WSSe (P-3m1), under uniaxial strain of +1.2% in the [1-100] direction by GFN1-xTB (tight binding) -> cell volume per atom 18.1 Å³/atom
SrBaTi2O6 (P4/mmm) by PBEsol -> cell volume per atom 12.1 Å³/atom
WSnS₃Se (P3m1), (0001) plane strained biaxially by +2% by PBE+D3(BJ) -> cell volume per atom 20.6 Å³/atom
Ta2WMo2 (Fmmm), +1.5% biaxial strain in the (001) plane by rSCAN -> cell volume per atom 16.8 Å³/atom
ZrTa₂MoSi₈ (C222) by PBE -> cell volume per atom 14.9 Å³/atom
Fe₃Ni₄Hg (Pmmm), (001) plane strained biaxially by -0.8% by PBE -> cell volume per atom 12.4 Å³/atom
MnZn₃ (P4/mmm) by SevenNet-0 (machine-learned potential) (remark: doubtful) -> cell volume per atom 13.8 Å³/atom; vs experiment: MnZn3 (Pm-3m): volume = 14.38 Å³/atom (diffraction)
Ge2Bi2SeTe4 (Cm) by MACE-MPA-0 (machine-learned potential) -> cell volume per atom 32.7 Å³/atom
GeIn₂S₂Te₂ (I-4m2) by r2SCAN -> cell volume per atom 26.6 Å³/atom
SiC3O8 (C2) by PBEsol -> cell volume per atom 8.6 Å³/atom
Sn₂GeTe₃ (P-3m1) by PET-MAD-S 1.6 (machine-learned potential) -> cell volume per atom 30.5 Å³/atom
CsCl-type TiCo by PBE -> cell volume per atom 13.3 Å³/atom